Calculated properties

SrNi<sub>3</sub> in R-3m | DFT-HSE06 (remark: without LO-TO splitting) | highest zone-center phonon 196 cm-1
Ga<sub>2</sub>Al<sub>4</sub>P<sub>3</sub>Bi<sub>3</sub> in P-4m2 | DFT-r2SCAN (remark: doubtful: the gap is so narrow that the bands may be inverted) | hole mass (harmonic mean over directions) 0.097 m_e
BaZn in R-3m | DFT-PBEsol | formation energy -0.17 eV/atom
Nb3Rh in Pm-3n | PET-OMAD-S (machine-learned potential) | bulk modulus 183 GPa
Au<sub>2</sub>CuSbSe<sub>4</sub> in I-42m | DFT-PBEsol | elastic constant C33 76.92 GPa | elastic constant C44 19.26 GPa | highest zone-centre vibration of the computed cell 198.1 cm⁻¹ | Poisson's ratio (Hill average) 0.418 | longitudinal speed of sound in a polycrystal 3.345 km/s | transverse speed of sound in a polycrystal 1.257 km/s
IrPdSi<sub>2</sub> in Pmn2<sub>1</sub> | PET-OMat-S (machine-learned potential) | volume 14.8 Å³/atom
LiAg3 in Pm-3m, on the lattice of PtAg3 | DFT-PBEsol (remark: doubtful) | density of states within about 0.2 eV of the Fermi level 0.335 states/eV per atom | mean Fermi velocity 9.352 10⁵ m/s
L12 HfIr<sub>3</sub> | PET-OMat-S (machine-learned potential) | volume 15.6 Å³/atom [observed: volume = 15.13 Å³/atom (diffraction)]
CsTlO<sub>2</sub> in R-3m, -2.25% biaxial strain in the (0001) plane, other dimensions held | r2SCAN+D3(BJ)-ATM | calculated band gap 1.67 eV
ordered ZnHf<sub>0.5</sub>Ti<sub>0.5</sub>O<sub>3</sub> in R3 | DFT-PBEsol | volume 10.8 Å³/atom
AgSbSn in I4mm | DFT-r2SCAN | density of states within about 0.2 eV of the Fermi level 0.449 states/eV per atom | Drude plasma energy (mean over directions) 7.571 eV | Drude plasma energy (in the basal plane) 8.292 eV | Drude plasma energy (along c) 5.867 eV | resistivity times mean free path, ρλ (mean over directions) 10.21 10⁻¹⁶ Ω m² | resistivity times mean free path, ρλ (in the basal plane) 8.868 10⁻¹⁶ Ω m²
Sr2InBiO6 in C2/m | DFT-HSE06 | electron effective mass 0.35 m_e
TlInCd<sub>2</sub>F<sub>4</sub>Cl<sub>2</sub> in I4mm, at 4 GPa | G0W0+BSE | refractive index at 589 nm with excitons 1.925
Sc<sub>2</sub>SbBi in P6<sub>3</sub>/mmc, +1.5% biaxial strain in the (0001) plane | DFT (LDA) | volume 25.2 Å³/atom
Sc<sub>3</sub>S<sub>4</sub> in I4/mmm, +0.8% biaxial strain in the (100) plane | PET-MAD-S 1.6 (machine-learned potential) | energy relative to the unstrained cell 1.584 meV/atom | mean in-plane stress, positive in tension 1.575 GPa
NiZnSi in Pmmm | DFT-HSE06 | density of states within about 0.2 eV of the Fermi level 0.300 states/eV per atom | mean Fermi velocity 8.391 10⁵ m/s
CaBi<sub>2</sub>O<sub>4</sub> in C2/m | MACE-MPA-0+D3(BJ) (machine-learned potential) | volume 17.2 Å³/atom
YSc<sub>2</sub>Al<sub>3</sub>N<sub>6</sub> in P-3m1 | PET-OMat-S (machine-learned potential) | lowest optical phonon at the zone centre (negative if imaginary) 105.3 cm⁻¹ | mean lattice thermal conductivity at 300 K 8.184 W/(m K) | lattice thermal conductivity across the c axis at 300 K 8.521 W/(m K) | lattice thermal conductivity along the c axis at 300 K 7.511 W/(m K) | mean lattice thermal conductivity at 300 K with a single isotope of each element 8.185 W/(m K)
MoSTe in P-6m2 | r2SCAN+D3(BJ) (remark: without LO-TO splitting) | highest zone-center phonon 439 cm-1
gray Se, at 4 GPa | r2SCAN+D3(BJ) | lattice constant a 3.952 Å | lattice constant c 5.095 Å | density 5.707 g/cm³ | change in volume -14.94 % [observed: Se (hexagonal A8, P3121) at ambient pressure: a = 4.366, c = 4.954 Å; Se (metallic, P3121) at ambient pressure: density = 4.79 g/cm³ (298 K)]
Ga<sub>2</sub>BNSb<sub>2</sub> in Imm2 | DFT-HSE06 | volume 19.0 Å³/atom
ScNbO<sub>4</sub> in C2/m | HSE06+BSE | binding energy of the lowest direct exciton 0.768 eV | energy of the lowest bright exciton 4.640 eV | refractive index at 589 nm with excitons 2.168
BaMg in Pmma | DFT-PBEsol | lattice constant a 6.058 Å | lattice constant b 4.284 Å | lattice constant c 6.058 Å | density 3.414 g/cm³ | mean distance to the nearest neighbour 3.709 Å | mean distance from Ba to its 8 nearest neighbours 3.710 Å
TaZnAl<sub>2</sub> in I-4m2 | DFT-HSE06 | calculated band gap 0.00 eV
Mn<sub>2</sub>Fe<sub>3</sub> in C2/m | DFT-PBEsol | lattice constant a 11.45 Å | lattice constant b 3.960 Å | lattice constant c 2.379 Å | density 8.620 g/cm³ | mean distance to the nearest neighbour 2.367 Å | β of the conventional cell 97.83 °
Ta<sub>3</sub>Cr<sub>2</sub> in I4/mmm, on the lattice of Ta3Mo2 | DFT-r2SCAN | mean distance to the nearest neighbour 2.738 Å | mean distance from the Cr site to its 8 nearest neighbours 2.757 Å
TaW<sub>7</sub> in P4/mmm | DFT-PBEsol (remark: without LO-TO splitting) | highest zone-center phonon 222 cm-1
zinc-blende CdSe, -1% biaxial strain in the (110) plane | DFT-r2SCAN | density 5.550 g/cm³ | mean distance to the nearest neighbour 2.647 Å | shortest distance from Se to its first shell of neighbours 2.647 Å | longest distance from Se to its first shell of neighbours 2.652 Å | strain normal to the (110) plane 1.034 % [observed: unstrained CdSe (zincblende, F-43m): density = 5.74 g/cm³ (300 K)]
HfCo<sub>2</sub>B<sub>2</sub> in I4/mmm | DFT-HSE06 | elastic constant C33 417.2 GPa | elastic constant C44 207.8 GPa | Poisson's ratio (Hill average) 0.206 | longitudinal speed of sound in a polycrystal 6.957 km/s | transverse speed of sound in a polycrystal 4.234 km/s | elastic Debye temperature 647.2 K
Sc<sub>2</sub>NiAg in Fm-3m | DFT (LDA) | density of states within about 0.2 eV of the Fermi level 0.769 states/eV per atom | mean Fermi velocity 4.633 10⁵ m/s
ordered Sr<sub>0.5</sub>Ca<sub>0.5</sub>S in R-3m, +2% biaxial strain in the (10-10) plane | PET-MAD-S 1.6 (machine-learned potential) | energy relative to the unstrained cell 7.003 meV/atom | mean in-plane stress, positive in tension 2.137 GPa
CsKAuAs in Ama2, on the lattice of RbKAuAs | optB88-vdW | calculated smallest direct gap 1.188 eV